Task: estimate the PBEsol result for Zr3HfY4O14 [R-3m] (-1.5% (0001) biaxial strain).
Answer: volume 13 Å³ per atom

Task: estimate the optB88-vdW result for FeCu7 [I4/mmm].
Answer: computed band gap 0.0 eV

Task: estimate the HSE06 result for Cu6GdLaCa [P6/mmm].
Answer: density of states within about 0.4 eV of the Fermi level 0.477 states/eV per atom, spin polarisation near the Fermi level 6.92 % and largest spin moment on one atom 7.266 μB

Q: What does r2SCAN+D3(BJ) give for PbBaCl [R-3m]?
A: The bulk modulus is 34 GPa.

Task: estimate the AM05 result for CdTe [P63/mmc] (at 4 GPa) (remark: doubtful).
Answer: density of states within about 0.2 eV of the Fermi level 0.304 states/eV per atom

Task: estimate the HSE06 result for monoclinic Cu2SiS3 (at 10 GPa).
Answer: electron effective mass 0.44 electron masses

Task: estimate the mBJ result for YGeTaO6 [P312] (-2% (0001) biaxial strain) (remark: doubtful).
Answer: electron effective mass 1.27 electron masses

Task: estimate the r2SCAN+rVV10 result for C5Br8F4N2O [C2/c].
Answer: hole mass (harmonic mean over directions) 2.738 m_e

Q: What does r²SCAN give for VScBa2O6 [Fm-3m]?
A: The largest spin moment on one atom is 0.000 μB.

Q: What does LDA give for H4GeNI3 [R3] (remark: doubtful: it relaxed to a cell whose proportions differ from the given one's by over 8%)?
A: The formation energy is -0.7 eV per atom.

Task: estimate the r²SCAN result for TiNiSi-type CoMnGe.
Answer: density of states within about 0.4 eV of the Fermi level 0.353 states/eV per atom, spin polarisation near the Fermi level -8.82 % and largest spin moment on one atom 3.436 μB
As measured, it has an ordered moment of 3.54 μB (for Mn, 1.2 K, neutron powder diffraction).

Task: estimate the OFR2 result for Au7Ge [Fm-3m].
Answer: volume 17 Å³ per atom

Q: What does PET-OMat-S (machine-learned potential) give for Ca2NiN2 [C2/m]?
A: The volume is 15 Å³ per atom.
Measurements on Ca2NiN2 (I4/mmm) find a volume of 15.56 Å³/atom (297 K, diffraction).

Q: What does r²SCAN give for Sn3NbS5Se3 [Cm]?
A: The volume is 25 Å³ per atom.

Q: What does CHGNet 0.3.0+D3(BJ) (machine-learned potential) give for CuBaSb [P63/mmc] (+1% (10-10) biaxial strain)?
A: The energy relative to the unstrained cell is 0.676 meV/atom and the mean in-plane stress, positive in tension is 0.404 GPa.

Task: estimate the LDA result for FePtCu [Imm2] (spins up-up-down).
Answer: computed band gap 0.0 eV